Computed values

rhombohedral In3Ga4P6As (space group R3m, #160) by hybrid DFT (HSE06) → computed bandgap 1.52 eV
tetragonal Ga2SiSe (space group I-42d, #122), +1% isotropic strain within the (100) plane by DFT (LDA) → strain energy 1.250 meV per atom, half-trace of the in-plane stress tensor (compression negative) 0.927 GPa
cubic MgCuPtAl (space group F-43m, #216) by PET-OMat-S (machine-learned potential) → ΔHf -0.61 eV atom⁻¹
monoclinic InGa2BP4 (space group Pm, #6) by DFT (PBEsol) → ΔHf -0.15 eV atom⁻¹
orthorhombic Ta3AlC (space group Cmcm, #63) by r2SCAN+SOC → electronic density of states near the Fermi level (within about 0.2 eV) 0.318 states/eV per atom
4H-SiC (space group P6_3mc, #186), under uniaxial strain of +0.8% in the [11-20] direction by DFT (LDA) → computed min. direct gap 3.295 eV [expt.: unstrained SiC (3C, F-43m): smallest direct gap 5.8 eV (X5v-X1c critical point transition, assigned with band calculation, reflectivity)]
trigonal FrK2F3 (space group P-3m1, #164), under uniaxial strain of +1.2% in the [0001] direction by PET-MAD-S 1.6 (machine-learned potential) → minimum optical phonon frequency ω_min at the Γ point (imaginary modes negative) -42.73 cm^-1
orthorhombic TaNbBi2O10 (space group Amm2, #38) by r2SCAN+D3(BJ) → computed bandgap 1.99 eV
tetragonal La2Mn2O3S2 (space group I4/mmm, #139) by DFT (LDA) (remark: doubtful) → directional harmonic mean hole mass ⟨1/mh*⟩⁻¹ 2.114 m0
rhombohedral Ba3Al4O9 (space group R-3m, #166) by DFT (r2SCAN) → crystal density 5.825 g/cc, mean nearest-neighbour distance 2.073 Å, a 5.457 Å, c 22.01 Å, average distance from the Al site to its 6 nearest neighbors 1.984 Å
monoclinic HgCN2 (space group P2_1/c, #14) by DFT (LDA) (remark: doubtful: it includes the strain energy of another functional's geometry) → ΔHf 0.33 eV atom⁻¹ [expt.: HgCN2 (phase not stated): formation enthalpy 276 kJ/mol, or 0.715 eV/atom (298 K)]
Ga4AlAs2Sb3 (space group Imm2) by DFT (r2SCAN) → computed min. direct gap 0.458 eV
orthorhombic Ag3NbS2Se2 (space group Cmm2, #35) by DFT (PBEsol) → Debye temperature (elastic) 185.1 K
Na2TeBr4I2 (space group C2/m) by DFT (PBEsol) → ΔHf -0.96 eV atom⁻¹
rhombohedral double perovskite Ba2BiSbO6 by MACE-MPA-0 (machine-learned potential) → V/N 16.3 Å³/atom [expt.: volume 15.66 Å³/atom (diffraction)]
zinc-blende CdSe (space group F-43m, #216), under uniaxial strain of +1.5% in the [111] direction by MN15 → computed min. direct gap 2.423 eV [expt.: unstrained CdSe (zincblende, F-43m): band gap 1.67 eV]